{"formula": "SiSb₂O₇", "sg": "P6₃/m, hexagonal", "xc": "PBEsol", "E_f [eV atom⁻¹]": -1.32}
{"formula": "WRu₃O₈", "sg": "R3̄, rhombohedral", "xc": "LDA", "electronic density of states near the Fermi level (within about 0.4 eV) [states/eV per atom]": 0.594}
{"formula": "Rb2ZrF6", "sg": "P-3m1", "xc": "PW91", "E_f [eV atom⁻¹]": -3.71}
{"formula": "HfCoNiSi₂", "sg": "I4̄m2, tetragonal", "xc": "AM05", "electronic density of states near the Fermi level (within about 0.2 eV) [states/eV per atom]": 0.752}
{"formula": "AlBSb₂", "sg": "R3m, rhombohedral", "xc": "r2SCAN", "E_f [eV atom⁻¹]": 0.25}
{"formula": "MoSeTe", "sg": "Pmn2₁, orthorhombic", "xc": "LDA", "remark": "doubtful: it includes the strain energy of another functional's geometry", "E_f [eV atom⁻¹]": -0.42}
{"formula": "Hf3SnSe8", "sg": "P-3m1", "case": "sheet, 1 layer", "xc": "PBE+D3(BJ)", "electronic density of states near the Fermi level (within about 0.2 eV) [states/eV per atom]": 0.127}
{"formula": "Li₂Ga", "case": "(010) thin film, about 9 Å thick, with Cd for the outermost Li", "xc": "PBEsol", "remark": "doubtful", "electronic density of states near the Fermi level (within about 0.2 eV) [states/eV per atom]": 0.459}
{"formula": "NaGeTaO₅", "sg": "C2/c, monoclinic", "xc": "PBEsol", "E_f [eV atom⁻¹]": -2.37}
{"formula": "CdZnSe₂", "sg": "P6₃mc, hexagonal", "case": "phosphorus substitutional on selenium (next to 1 Cd and 3 Zn), under -1.5% of biaxial strain in the (0001) plane (on the ordered crystal's own axes), 1 in 16", "xc": "PBEsol", "theoretical largest spacing between adjacent energy levels near the Fermi level [eV]": 0.642, "theoretical E_LUMO − E_HOMO [eV]": 0.000, "measured": "undoped CdZnSe2 (alloy, F-43m): band gap = 2.1 eV (experimental value quoted from Adachi's 2009 compilation)"}
{"formula": "Ge₃Si₃N₈", "sg": "Pm, monoclinic", "case": "neutral vacancy on the nitrogen sublattice (site 4 of 8), 28-atom cell, from the pure elements", "xc": "PBE", "remark": "doubtful", "formation energy [eV]": 5.07}
{"formula": "Ga₆BiPO₁₄", "sg": "R3m, rhombohedral", "xc": "PBE", "theoretical bandgap energy [eV]": 0.90}
{"formula": "w-aluminum nitride(101̄0) slab", "case": "13.6 Å film", "xc": "PBE", "surface energy [J/m^2]": 2.12}
{"formula": "WSSe", "case": "bismuth substitutional on sulfur in a sheet, 1 in 12", "xc": "HSE06", "remark": "doubtful: the step to a band edge, which was taken from another method's bands, may not hold here", "CBM depth below vacuum [eV]": 5.19}
{"formula": "titanium", "case": "(0001) thin film, about 9 Å thick", "xc": "PBE", "vacuum work function [eV]": 4.44}
{"formula": "high-pressure rhombohedral KO₃Cl", "xc": "r2SCAN", "me* [m0]": 1.10}
{"formula": "GeC₇", "sg": "P4̄3m, cubic", "xc": "LDA", "ρ_calc [g cm⁻³]": 4.674, "mean NN distance [Å]": 1.634, "lattice parameter a [Å]": 3.818, "mean bond length at the C site for 4-fold coordination [Å]": 1.637, "mean bond length at the Ge site for 4-fold coordination [Å]": 1.804}
{"formula": "cubic perovskite barium ruthenate", "sg": "Pm3̄m, cubic", "case": "lead substitutional on barium, 1 in 7", "xc": "r2SCAN", "remark": "doubtful: it includes the strain energy of another functional's geometry", "substitution energy E_sub [eV]": 4.54}
{"formula": "LiMg₂Ag(110) slab", "sg": "Fm3̄m, cubic", "case": "7.1 Å film", "xc": "WC", "electronic density of states near the Fermi level (within about 0.2 eV) [states/eV per atom]": 0.536}
{"formula": "w-indium nitride(101̄0) slab", "case": "6.1 Å film", "xc": "r2SCAN+D3(BJ)-ATM", "CBM depth below vacuum [eV]": 4.49, "measured": "InN (P63mc): electron affinity = 5.8 eV (approximate value)"}
{"formula": "aluminum bromide", "sg": "C2/m, monoclinic", "case": "2D form, 2 layers", "xc": "r2SCAN+rVV10", "energy of cleavage [J/m^2]": 0.21}
{"formula": "FeNi₂(001) slab", "sg": "I4/mmm, tetragonal", "case": "21.2 Å film", "xc": "PBE", "net magnetic moment μ [Bohr magnetons per atom]": 1.30}
{"formula": "MgCdSn₂O₆", "sg": "Cm, monoclinic", "case": "neutral vacancy on the tin sublattice (site 2 of 2), 30-atom cell", "xc": "PBE", "total spin moment ms of the cell [Bohr magnetons]": 4, "largest local spin magnetic moment μ_spin [Bohr magnetons]": 0.718}
{"formula": "HfSnO4", "sg": "I41md", "case": "(110) surface, 9.6 Å film", "xc": "MACE-MPA-0 (machine-learned potential)", "surface energy [J/m^2]": 1.10}
{"formula": "Fe", "case": "(001) film, about 13 Å thick", "xc": "PBEsol", "lattice parameter a [Å]": 2.794, "mean NN distance [Å]": 2.416, "thickness d from the bottommost to the topmost atom [Å]": 11.24}
{"formula": "Mo₂SSe₃", "sg": "Imm2, orthorhombic", "case": "neutral vacancy on the molybdenum sublattice (next to 4 S and 2 Se), 24-atom cell", "xc": "r2SCAN+D3(BJ)", "mean outward relaxation of the nearest neighbours around the defect [Å]": 0.015, "maximum host-atom displacement [Å]": 0.082}
{"formula": "antimony telluride", "sg": "Pnma, orthorhombic", "xc": "LDA", "atomic volume [Å^3/atom]": 32.0, "measured": "Sb2Te3 (R-3m): volume = 31.24 Å³/atom (diffraction)"}
{"formula": "Sc₃PO₇", "sg": "R3m, rhombohedral", "xc": "LDA", "E_f [eV atom⁻¹]": -3.52}
{"formula": "monoclinic indium germanate(110) slab", "case": "5.3 Å film", "xc": "optB86b-vdW", "CBM depth below vacuum [eV]": 6.07}
{"formula": "V2MnCo", "sg": "P4/mmm", "xc": "PBEsol", "remark": "without LO-TO splitting", "ω_max(Γ) [cm^-1]": 338}
{"formula": "α-cristobalite silica(001) slab", "sg": "P4₁2₁2, tetragonal", "case": "8.9 Å film", "xc": "PBE", "theoretical direct gap Eg,dir [eV]": 3.672, "measured": "bulk SiO2 (P42/mnm): optical gap = 8.75 eV (single crystal, 290 K, optical absorption threshold)"}
{"formula": "Re3Co", "case": "(10-10) film, about 9 Å thick, with Mo for the outermost Re", "xc": "LDA", "electronic density of states near the Fermi level (within about 0.2 eV) [states/eV per atom]": 1.182}